| crystal | symmetry | system | expt. | method | remark | result |
|---|---|---|---|---|---|---|
| HfZr2Ni4Ge2Si2 | Immm | - | - | PET-OMat-S (machine-learned potential) | - | lowest zone-center optical phonon frequency (negative if imaginary) 88.27 cm^-1 |
| Al₄B₃P₇ | No. 44 | - | - | PBEsol | - | m_e* 0.36 m0 |
| C₁₄H₁₆Cu₂N₈S₄ | No. 2 | at a pressure of 1 GPa | - | r²SCAN+rVV10 | - | maximum site-projected spin moment 0.510 μB |
| MnTiVO₄ | No. 8 | - | - | PBEsol | - | electron spin polarization in an energy window around E_F -58.56 %; maximum site-projected spin moment 4.146 μB |
| Cd₂SSe | No. 123 | - | - | WC | - | mean density of states in a window of roughly ±0.2 eV centred on E_F 0.218 states/eV per atom; average Fermi velocity 3.186 10⁵ m/s |
| NaBrF₂ | No. 166 | (0001) in-plane biaxial strain of -2.4% | - | PBEsol | - | median optical transition energy 7.849 eV; energy difference ΔE with respect to the unstrained lattice 3.632 meV atom⁻¹; average of the two in-plane principal stresses (tension taken as positive) -1.070 GPa |
| Ba₄YSbO₈ | No. 65 | - | - | MACE-MPA-0 (machine-learned potential) | - | enthalpy of formation -2.77 eV per atom |
| TiSiO₄ | No. 88 | - | - | r2SCAN | - | lattice parameter a 4.569 angstrom; c-axis lattice parameter 10.20 angstrom; volumetric mass density 4.365 g/cm^3; average nearest-neighbor distance ⟨d_NN⟩ 1.709 angstrom; shortest Si nearest-neighbour distance 1.653 angstrom; largest Si–ligand distance in the first coordination shell 1.653 angstrom |
| Ti4CuTe8 | F-43m | - | - | PBEsol | - | enthalpy of formation -0.61 eV per atom |
| Zn₅CdSiO₈ | No. 71 | - | - | TM | doubtful: it includes the strain energy of another functional's geometry | enthalpy of formation -1.61 eV per atom |
| CoCuAl₄ | No. 12 | - | - | BEEF-vdW | - | enthalpy of formation -0.21 eV per atom |
| Hf₆CrSn₂ | No. 189 | - | - | r2SCAN | - | theoretical electronic band gap 0.00 eV |
| Pt₃AgZn₂ | No. 123 | - | - | HSE06 | doubtful: it includes the strain energy of another functional's geometry | enthalpy of formation -0.50 eV per atom |
| Al₃SbO₇ | No. 160 | - | - | PBEsol | - | incompressibility 132 GPa |
| Mg₂AgF₅ | No. 63 | - | - | PET-MAD-S 1.6 (machine-learned potential) | - | polycrystalline shear modulus in the Voigt-Reuss-Hill approximation 30.83 GPa; polycrystalline Young's modulus (Hill) 81.55 GPa; Poisson's ratio (Hill) 0.323; polycrystalline longitudinal sound velocity 5.265 km s⁻¹; isotropic aggregate V_S 2.694 km s⁻¹; θ_D from the mean sound velocity 389.4 K |
| paramontroseite VO₂ | No. 62 | - | VO2 (monoclinic): band gap = 0.7 eV (semiconducting phase below 67 C) | vdW-DF-C09 | - | theoretical electronic band gap 0.00 eV |
| TiV₂NbO₈ | No. 10 | at a pressure of 7.5 GPa | - | PBEsol | - | mean atomic volume 10.1 Å3/atom |
| SbS | P-3m1 | - | - | r²SCAN+D3(BJ) | - | mean atomic volume 25.6 Å3/atom |
| NiCu6 | C2/m | -0.75% uniaxial strain along [010] | - | HSE06 | - | mean density of states in a window of roughly ±0.2 eV centred on E_F 0.286 states/eV per atom; energy difference ΔE with respect to the unstrained lattice 0.208 meV atom⁻¹; σ_uniaxial (tensile > 0) -0.766 GPa |
| Ti4TaGe5 | P4/mmm | - | - | LDA | - | theoretical electronic band gap 0.00 eV |
| MgTa2O6 | P42/mnm | - | volume = 11.38 Å³/atom (diffraction) | HSE06 | - | mean atomic volume 11.4 Å3/atom |
| Ba₂SrGaO | No. 123 | - | - | PBEsol | without LO-TO splitting | maximum zone-center phonon frequency (no LO-TO splitting) 246 cm^-1 |
| Cd₂SnZnO₄ | No. 44 | - | - | LDA | doubtful: it relaxed to a cell whose proportions differ from the given one's by over 8% | enthalpy of formation -1.19 eV per atom |
| P₄Ta₂O₁₁ | No. 2 | - | - | r2SCAN | - | enthalpy of formation -2.22 eV per atom |